Formula; Symmetry; Functional; Volume [Å³ per atom]; observed
CuAcAs₂; P2₁/m, no. 11; r2SCAN+rVV10; 22; -
Ga₁₈Se₁₇; C2/m, no. 12; r2SCAN+rVV10; 25; -
Mo₄HgCaSr₂O₁₆; P4̄, no. 81; r2SCAN+rVV10; 14; -
Rh₂Mo; Cmcm, no. 63; r²SCAN; 14; -
Sc₆Ba₅O₁₄; Cmc2₁, no. 36; r²SCAN; 18; -
alpha-magnesium orthogermanate; -; HSE; 11; Mg2GeO4 (Fd-3m): volume 10.01 Å³/atom (diffraction)
Ca6Ni8Cu8Si7H; Fm-3m; r²SCAN; 14; -
AuNa₃O₂; P4₂/mnm, no. 136; r²SCAN; 18; volume 17.97 Å³/atom (diffraction)